Simulation summary

- Ni₄ZrHf₂Si₄ (space group Immm), temperature: 300: Boltzmann equation in r2SCAN mean relative spectral width of the phonon modes at 300 K from Boltzmann transport theory at the r²SCAN level 0.61 %, wave-like tunneling fraction of the lattice thermal conductivity at 300 K from the Boltzmann transport equation with r2SCAN 1.13 %
- MoTiZr (space group Imma): PBEsol+DMFT at 600 K with a fixed double counting, paramagnetic DMFT bandgap E_g in the PM phase 0.0 eV, DMFT mass renormalization 1.09, γ per formula unit (DMFT) 8.6 mJ/(mol K²), instantaneous local moment (DFT+DMFT) 1.753 μ_B, long-time local moment from DMFT 0.13 μ_B
- eta-Ni₃Mo₃C: r2SCAN (remark: the magnetic order is undecided) site magnetic moment (max.) 0.20 μ_B, magnetic polarization J 0.10 T, absolute value of the spin polarization at E_F 15 %, energy by which FM order is favored over the best competing order 1 meV per magnetic atom
- MoTi₃C₄ (space group R-3m): the RPA on the bulk modulus (on r2SCAN's orbitals) bulk modulus in the random-phase approximation 281 GPa
- gahnite (zinc aluminate): evGW0 from r2SCAN minimum direct band gap (evGW0) 7.61 eV
- hexagonal Li2O2 (space group P63/mmc), (20-21) surface: r2SCAN+rVV10 (remark: may be polar) surface energy γ 1.1 J/m2
- Be₂BO₃F(10-14) slab (space group R-3c): r2SCAN surface energy γ 0.8 J/m2
- YScO₄ (space group Cm): AFQMC on the volume (with the RPA's size correction) bulk modulus from auxiliary-field quantum Monte Carlo 167.9 GPa, AFQMC equilibrium volume 11.71 A^3/atom, relative change in cell volume on going from DFT to auxiliary-field QMC -0.1 %
- Li₃GaB₂O₆ (space group P-1): r2SCAN shear modulus of elasticity 41 GPa, Young's modulus 103 GPa
- AlCu₄Ti (space group Cmmm): the RPA on formation and cohesion (on r2SCAN's orbitals) (remark: from hcp Ti) ΔE_f^RPA -0.197 eV/atom
- MnFeCoGe (space group F-43m): PBEsol+DMFT at 600 K with a fixed double counting, paramagnetic DMFT bandgap E_g in the PM phase 0.0 eV, largest single-axis instantaneous local moment from dynamical mean-field theory 3.39 μ_B, long-time local moment from DMFT 3.15 μ_B; vs experiment: band gap = 0 eV (metallic, no gap)
- Ta₂Ti₄Ge₅ (space group Ibam): r2SCAN E_form -0.6 eV/atom
- gamma′-tetrairon nitride (space group Pm-3m): PBEsol+DMFT at 600 K with a fixed double counting, paramagnetic DMFT bandgap E_g in the PM phase 0.0 eV, largest single-axis instantaneous local moment from dynamical mean-field theory 2.90 μ_B, DMFT long-time local moment along one axis in the paramagnetic state, maximum over sites 2.72 μ_B
- Rb2AsCl5 (space group P21/c): r2SCAN+rVV10 total magnetic moment per atom 0.0 μB per atom
- SnAlAgTe₄ (space group I-4): r2SCAN total magnetic moment per atom 0.0 μB per atom
- BiKO₂ (space group C2/c): r2SCAN mass per unit volume 6.08 g/cm3, energy above the convex hull of competing phases -42 meV atom⁻¹, cohesive energy of the solid 3.70 eV/atom
- tin sesquiselenide (space group P-3m1): r2SCAN shear modulus of elasticity 15 GPa, Young's modulus 37 GPa
- CuLi₃B₃O₇ (space group P-1): HSE06 calculated band gap 4.5 eV
- ordered CdTe₀.₈₇₅S₀.₁₂₅ (space group P-42m): HSE06 calculated band gap 1.5 eV
- Ru4Pt3 (space group R-3m): r2SCAN total magnetic moment per atom 0.0 μB per atom
- CoFe₃(1 0 2) slab (space group P4/mmm): r2SCAN surface energy γ 2.7 J/m2
- Th₃B₂N₃ (space group Cmmm): r2SCAN+rVV10 total magnetic moment per atom 0.0 μB per atom
- ZnBa₂GeSi₂ (space group Fmmm): r2SCAN mass per unit volume 4.93 g/cm3, cohesive energy of the solid 3.66 eV/atom, density of states at the Fermi level 0.467 per eV per atom
- NaGaTe2 (space group I4/mcm), (110) surface: r2SCAN+rVV10 ionization potential (IP) 4.0 eV